1. (100)-oriented In3PAsSb surface (Imm2), 6.5 Å film: r²SCAN electron affinity 4.44 eV
2. (11-20)-oriented Pb2STe surface (R-3m), 6.7 Å film: HSEsol ionization potential 4.67 eV
3. Ga2SeS, freestanding sheet: HSE (remark: doubtful) ionization potential 6.33 eV
4. (11-20)-oriented CdHgSeTe surface (R3m), 6.7 Å film: GGA-PBEsol electron affinity 4.35 eV
5. GaP (gallium phosphide) (R-3m), (0001) surface plane, 19.3 Å film: PET-MAD-S 1.6 (machine-learned potential) surface energy 1.55 J/m2 [experiment: GaP (F-43m): surface energy 2.6 J/m² (single crystal, (100) face, indentation bend fracture)]
6. TiN, (11-20) film, about 7 Å thick, with Mo for the outermost Ti: LDA (VWN) density of states within about 0.2 eV of the Fermi level 0.676 states/eV per atom
7. 4H-CdI2 (P63mc), freestanding sheet, 3 layers: PBE+D3(BJ) computed smallest direct gap 2.424 eV [experiment: CdI2 (P63mc): smallest direct gap 3.8 eV (at an unstated temperature, by optical reflectivity, on a single crystal)]
8. α-TiBr3, neutral O in an interstitial position, 32-atom cell: vdW-DF-C09 density of states within about 0.4 eV of the Fermi level 0.519 states/eV per atom, spin polarisation near the Fermi level 82.84 %, net spin moment of the cell 6 μB, largest spin moment on one atom 0.962 μB
9. H4NF (P63mc), neutral vacancy on the H sublattice (site 2 of 2), 36-atom cell, from the pure elements: r²SCAN formation energy 3.10 eV
10. (11-20)-oriented NbMo2CN2 surface (P3m1), 4.4 Å film: r²SCAN work function 4.04 eV
11. IrPt3GeSi3 (Pm), Ga atom occupying a Pt lattice site (next to 1 Ge, 2 Ir, 2 Pt and 5 Si), 16.7% Ga: LAK density of states within about 0.4 eV of the Fermi level 0.262 states/eV per atom
12. Zr4CN3 (Pm-3m): GGA-PBEsol (remark: doubtful) density of states within about 0.4 eV of the Fermi level 0.289 states/eV per atom
13. AlInN2 (P3m1): GGA-PBE (remark: doubtful: the cell and its end members may not have kept one structure) energy of mixing from AlN and InN in the P63mc structure 126.4 meV/atom
14. In2Al3As5 (indium aluminum arsenide) (Cm), neutral vacancy on the As sublattice (site 1 of 5), 30-atom cell: GGA-PBE computed gap between filled and empty levels 0.000 eV
15. MnFePdNi intermetallic (P4mm), (110) surface plane, 3.8 Å film: optB88-vdW (remark: doubtful: it includes the strain energy of another functional's geometry) surface energy 2.06 J/m2
16. Al12P9Sb2As (Cm): r²SCAN hole mass (harmonic mean over directions) 0.319 m_e, energy of mixing from Al4P3As and Al4P3Sb in the R3m structure -0.752 meV/atom
17. Ga3PAsSb (P3m1), neutral As-on-P antisite, 24-atom cell: DFT-LDA density of states within about 0.4 eV of the Fermi level 0.048 states/eV per atom
18. Cd2ZnTe3 (cadmium zinc telluride) (Imm2), (100) surface plane, 8.9 Å film: HSE06@PBE electron affinity 3.48 eV
19. In5P4As (I-4m2), (100) surface, 4.2 Å film: r²SCAN electron affinity 3.49 eV
20. GeSi7 (Amm2), Bi atom occupying a Ge lattice site, 1 in 4: MACE-MPA-0 (machine-learned potential) substitution energy 1.32 eV
21. lautite (CuAsS), (100) surface plane, 5.7 Å film: GGA-PBE mean distance to the nearest neighbour 2.243 Å, distance between the film's outermost nuclei 3.944 Å, shortest distance between two atoms 2.227 Å
22. CuAl7 intermetallic (Pmmm): PBE+D4 (remark: doubtful) density of states within about 0.4 eV of the Fermi level 0.364 states/eV per atom
23. 4H-SiC, P atom occupying a Si lattice site (site 2 of 2), 1 in 16: PBE+D3(BJ) (remark: doubtful: it includes the strain energy of another functional's geometry) substitution energy 1.95 eV
24. (001)-oriented Ir2SbAsS2 surface (P21), 5.9 Å film: DFT-LDA ionization potential 5.12 eV
25. La2Pd5Au5 intermetallic (P-3m1), neutral vacancy on the Au sublattice (8-fold site), 36-atom cell, from the pure elements: PET-MAD-S 1.6 (machine-learned potential) formation energy 0.62 eV
26. LuAlO3 (lutetium aluminum oxide) (R3c), neutral vacancy on the Lu sublattice, 40-atom cell: GGA-PBEsol mean outward shift of the defect site's first shell of neighbours 0.216 Å, largest shift of a host atom 0.293 Å
27. LaY (P63/mmc), (10-10) surface, 9.6 Å film: GGA-PBE work function 3.18 eV
28. C15 YAl2: GGA-PBEsol (remark: doubtful) density of states within about 0.4 eV of the Fermi level 0.509 states/eV per atom
29. Ta (Im-3m): GGA-PBE density of states within about 0.2 eV of the Fermi level 1.351 states/eV per atom, mean Fermi velocity 5.874 10⁵ m/s
30. InGaP2 (indium gallium phosphide) (P3m1), Cd atom occupying an In lattice site (site 1 of 2), 12.5% Cd: r²SCAN+rVV10 computed widest gap near the Fermi level 1.095 eV, computed gap between filled and empty levels 0.000 eV [experiment: undoped InGaP2 (alloy, F-43m): band gap 1.9 eV (295 K)]
31. ZnInGaTe4 (zinc indium gallium telluride) (I-4): SevenNet-l3i5 (machine-learned potential) volume 33.3 Å³/atom
32. CaPbTe2 (calcium lead telluride) (R-3m), (11-20) surface plane, 9.0 Å film: TPSS computed band gap 1.54 eV